Simulation summary

In experiments on CaMnBi2 (P4/nmm), the volume is 28.05 Å³/atom (diffraction). Within MACE-MPA-0 (machine-learned potential), CaMnBi2 in P4/nmm is found to have an average volume per atom of 28.1 Å3/atom.